Calculated properties

compound, symmetry, case, expt., theory, remark, result
Pb3S2Te, C2/c, -, -, PET-OMat-S (machine-learned potential), -, V/N 29.8 A^3/atom
SiH4 (silicon tetrahydride), C2/c, at 6 GPa, -, HSE06+D3, -, calculated band gap Eg 5.32 eV
Mn-Fe-Au-Ga compound MnFeAu4Ga2, P4/mmm, in the MnFePt4Ga2 lattice, -, GGA-PBEsol, -, "near-Fermi-level density of states (DOS, window half-width ≈ 0.2 eV) 0.715 states/eV per atom; electron spin polarization in an energy window around EF -51.38 %; largest single-site spin moment (m_max) 3.480 μ_B; magnetocrystalline anisotropy per atom (positive favours an easy axis over an easy plane) 0.027 meV/atom; magnetocrystalline anisotropy energy density (positive for an easy axis) 0.302 MJ/m³; M_orb for the most magnetic atomic species -0.035 μ_B"
D019 Fe3Ge, -, under biaxial strain of -3.6% in the (0001) plane, unstrained Fe3Ge (P63/mmc): net moment = 1.5 μB/atom (by magnetisation measurements), GGA-PBEsol, doubtful, net spin moment 1.39 μB per atom
Ti-Nb compound TiNb4, I4/m, -, -, MACE-MPA-0 (machine-learned potential), -, V/N 18.1 A^3/atom
Pt-Cu-Al compound Pt5Cu2Al7, Cmmm, "(001) biaxial strain, ε∥ = -2.4%, ε⊥ = 0", -, r²SCAN, doubtful, energy difference ΔE with respect to the unstrained lattice 21.71 meV/atom
Zr-Sc-Ga compound ZrScGa4, P6/mmm, -, -, DFT-LDA, -, "near-Fermi-level density of states (DOS, window half-width ≈ 0.2 eV) 0.297 states/eV per atom"
U-Mn compound UMn2, Cmcm, -, -, PET-OMat-S (machine-learned potential), doubtful: it relaxed to a cell whose proportions differ from the given one's by over 8%; without LO-TO splitting, highest Γ-point phonon frequency 354 cm^-1
Pb5SnS2Se4, C2/m, -, -, MS-PBEl, doubtful: the gap is so narrow that the bands may be inverted, CBM effective mass 0.13 m₀
C7H9NO6S, P-1, at 1.5 GPa, -, PBEsol+D3, -, calculated band gap Eg 3.14 eV
wurtzite lithium bromide, -, at 3 GPa, "LiBr (rock salt, Fm-3m) at ambient pressure: band gap = 7.6 eV (mostly low-temperature values)", optB88-vdW, -, calculated Eg (direct) 5.352 eV
Co4RuAl3, P4mm, -, -, AM05, -, net spin moment 0.57 μB per atom